r2SCAN meta-GGA gives Zn substituting for Cu (site 1 of 2) in BeCu2SnTe4 in I-4 (1 in 8) a lattice constant a of 6.052 angstrom, a length of lattice vector c of 12.00 angstrom, an average distance from the impurity site to the 4 nearest atoms of 2.668 angstrom and a relative change in mean atomic volume of 1.513 %.

HSE06 hybrid DFT predicts that Ti3VC2N2(010) surface in C2/m (6.0 Å film) (remark: doubtful: the average over energy may be far from the value at the Fermi level itself, and can even change the other way) has a mean density of states in a window of roughly ±0.2 eV centred on EF of 0.359 states/eV per atom.

r2SCAN+rVV10 predicts that Sc substituting for Co in Co2ZrSi2 in I4/mmm (1 in 10) has a mean density of states in a window of roughly ±0.4 eV centred on EF of 0.500 states/eV per atom.

DFT-LDA gives Ge2Bi2Se5 in P-3m1 a V/N of 25.1 Å^3/atom.

HSE06 hybrid DFT predicts that TiBi2(100) surface in Fddd (7.2 Å film) has an E_vac − EF of 4.31 eV.

GGA-PBEsol predicts that the (11-20) surface of LiVSe2 in R3m (6.7 Å film) has an electron affinity of 4.81 eV.

r2SCAN+D3(BJ) gives a 2D form of HfTaSe2Te2 in C2/m (2 layers) an E_vac − EF of 4.51 eV.

rVV10 gives a Zr-for-Nb substitution (site 2 of 2) in PtTiNb2S8 in P3m1 (1 in 8) a substitution energy E_sub of -1.44 eV.

HSEsol gives CuPd6AuSn4 in P-3m1 a mean density of states in a window of roughly ±0.4 eV centred on EF of 0.262 states/eV per atom.

r2SCAN meta-GGA predicts that a neutral Ti vacancy in a sheet of Hf2TiS6 (36-atom cell) has a distance between the outermost atomic planes of 2.860 angstrom, an average outward breathing displacement of the defect's nearest neighbours of 0.029 angstrom and a maximum change in position of a host atom of 0.072 angstrom.

optB88-vdW gives a Zr-for-vanadium substitution (15-fold site) in V6Cr7 in R-3m (1 in 24) a mean density of states in a window of roughly ±0.4 eV centred on EF of 1.145 states/eV per atom.

BLYP predicts that CsRbPdH4 in P-4n2 has a Hill-averaged shear modulus GH of 4.69 GPa, a polycrystalline Young's modulus (Hill) of 12.36 GPa, a maximum zone-centre phonon frequency ω_max of the modelled cell of 1773 cm⁻¹, a mixing energy relative to Cs2PdH4 and Rb2PdH4 in the P42/mnm structure of 5.615 meV per atom, a Voigt-Reuss-Hill Poisson ratio ν_VRH of 0.318 and a longitudinal sound velocity vl (polycrystalline) of 2.375 km/s.

GAM predicts that Zr4RuPd in P4/mmm has a mean density of states in a window of roughly ±0.4 eV centred on EF of 0.906 states/eV per atom.

Measurements on FeB (Pnma) find an ordered moment of 1.1 μB (for Fe, 4 K, magnetisation). r2SCAN meta-GGA predicts that FeB in Cmcm has a mean density of states in a window of roughly ±0.4 eV centred on EF of 0.489 states/eV per atom, a spin polarisation near the Fermi level of -48.52 % and a maximum spin magnetic moment on a single atom of 2.026 μB.

HLE16 predicts that Na4H4ClF7 in Cm has a calculated band gap of 8.27 eV.

GGA-PBEsol gives a Sr-for-La substitution (20-fold site) in LaCo4B in P6/mmm (1 in 6) a substitution energy E_sub of 1.43 eV.